Calculated properties

## Si₃C₂Sn [P3m1], at 4 gigapascals
rev-vdW-DF2 results
remark: doubtful: the k-mesh, or the interpolation on it, may be too coarse
density of electronic states g(E) within roughly 0.2 eV on either side of the Fermi level: 0.299 states/eV per atom

## BeCdZnSe3 [P3m1]
PBEsol results
atomic volume: 22.3 Å³/atom

## delafossite CuAlO2 [R-3m], +1.6% biaxial strain in the (0001) plane
WC results
remark: doubtful
harmonic average of the effective mass of holes over crystal directions: 1.883 mₑ
measured: unstrained CuAlO2 (delafossite 3R, R-3m): hole mass 0.9 m_e (single crystal, in the basal plane, 300 K, ARPES)

## L12 SnPt3 [Pm-3m]
PBE results
frequency of the lowest Γ-point optical mode (negative values denote imaginary frequencies): 83.48 cm⁻¹

## In₂AsN [P4̄m2]
PBE+D3(BJ) results
remark: doubtful
density of electronic states g(E) within roughly 0.2 eV on either side of the Fermi level: 0.125 states/eV per atom

## MnZn3Fe8O16 [P-4m2]
PBE+U results
cell length a: 6.054 angstrom
c-axis length: 8.567 angstrom

## W2S3Te [Imm2], +2.4% biaxial strain in the (010) plane
MACE-MPA-0+D3(BJ) (machine-learned potential) results
atomic volume: 20.2 Å³/atom

## TaCr2CN2 [Amm2]
PBE results
density of electronic states g(E) within roughly 0.2 eV on either side of the Fermi level: 0.423 states/eV per atom
spin polarisation near the Fermi level: 31.04 %
largest atomic spin magnetic moment: 0.383 μB

## KLuSn₂O₆ [P4/mmm]
MACE-MPA-0 (machine-learned potential) results
elastic modulus C44: 69.85 GPa

## Pb₃Ge₇C₂ [Cm]
r2SCAN results
atomic volume: 22.8 Å³/atom

## Cu₂InAl₃ [Fmm2], +2.25% [001]/[010] shear strain
PET-OMat-S (machine-learned potential) results
E_strained − E_unstrained: 0.513 meV/atom
shear component of the stress tensor: 0.481 GPa

## FeB-type YNi [Pnma], +2.25% shear strain between [010] and [001]
PBE results
density of electronic states g(E) within roughly 0.2 eV on either side of the Fermi level: 0.752 states/eV per atom
E_strained − E_unstrained: 1.111 meV/atom
shear component of the stress tensor: 0.848 GPa

## RhCo7 [C2/m]
PET-OMat-S (machine-learned potential) results
remark: without LO-TO splitting
maximum zone-center phonon frequency (no LO-TO splitting): 256 cm⁻¹

## Al2Ga2P3As [Pm], at 1.5 GPa
PBEsol results
harmonic average of the effective mass of holes over crystal directions: 0.305 mₑ

## Ag2Cu2Al [R3m], +3.6% uniaxial strain along [0001]
PET-MAD-S 1.6 (machine-learned potential) results
E_strained − E_unstrained: 7.950 meV/atom
uniaxial normal stress (compression negative): 4.787 GPa

## TaMoAs₂Cl₂ [P6̄m2], cell parameters taken from TaMoP₂Cl₂
WC results
density of electronic states g(E) within roughly 0.2 eV on either side of the Fermi level: 0.591 states/eV per atom

## half-Heusler HfNiSi, under biaxial strain of -2.25% in the (001) plane
PBE results
frequency of the lowest Γ-point optical mode (negative values denote imaginary frequencies): 239.6 cm⁻¹

## ReTe₂, sheet
PBEsol results
density of electronic states g(E) within roughly 0.2 eV on either side of the Fermi level: 0.694 states/eV per atom

## ZrSe₂ [P3̄m1], -3% uniaxial strain parallel to [112̄0]
PBE+D3(BJ) results
atomic volume: 23.7 Å³/atom

## orthorhombic BaTiO₃
HSE06 results
calculated Eg: 3.58 eV
measured: BaTiO3 (tetragonal, P4mm): band gap 3.2 eV (approximate)

## Mg₄ZrN₄ [P4̄3m]
PBEsol results
conduction-band effective mass: 0.39 mₑ

## Na₂TaNbO₆ [P4/mmm]
PBE0@PBE results
calculated Eg: 4.20 eV

## BaCl₂ [P3̄m1]
PBE results
calculated direct gap Eg,dir: 5.032 eV

## Sn2SSe [Pmm2], +1% biaxial strain in the (001) plane
PBE+rVV10L results
E_strained − E_unstrained: 1.546 meV/atom
mean in-plane stress (negative in compression): 0.962 GPa

## CuInSe₂ [P4̄m2]
LDA results
formation enthalpy: -0.35 eV/atom
measured: CuInSe2 (I-42d): formation enthalpy -200 kJ/mol

## Na2Sr2CS [P-6]
HSE03 results
calculated Eg: 0.43 eV

## ScNiBi [F-43m], on the lattice of ScNiSb
LDA results
calculated Eg: 0.24 eV

## Mg₂ZrSnS₆ [R3]
PET-OMat-S (machine-learned potential) results
remark: without LO-TO splitting
maximum zone-center phonon frequency (no LO-TO splitting): 333 cm⁻¹

## Al2Cu [P-3m1], +1.5% biaxial strain in the (11-20) plane
PBEsol results
remark: without LO-TO splitting
maximum zone-center phonon frequency (no LO-TO splitting): 330 cm⁻¹

## Na3LiFeO3 [Cc]
r2SCAN results
largest atomic spin magnetic moment: 3.540 μB

## Ti₂CuAl [Pmmm]
LDA results
calculated Eg: 0.00 eV

## ZrWN₂ [P6̄m2]
PBE results
density of electronic states g(E) within roughly 0.2 eV on either side of the Fermi level: 0.221 states/eV per atom
avg. Fermi velocity vF: 2.847 10⁵ m/s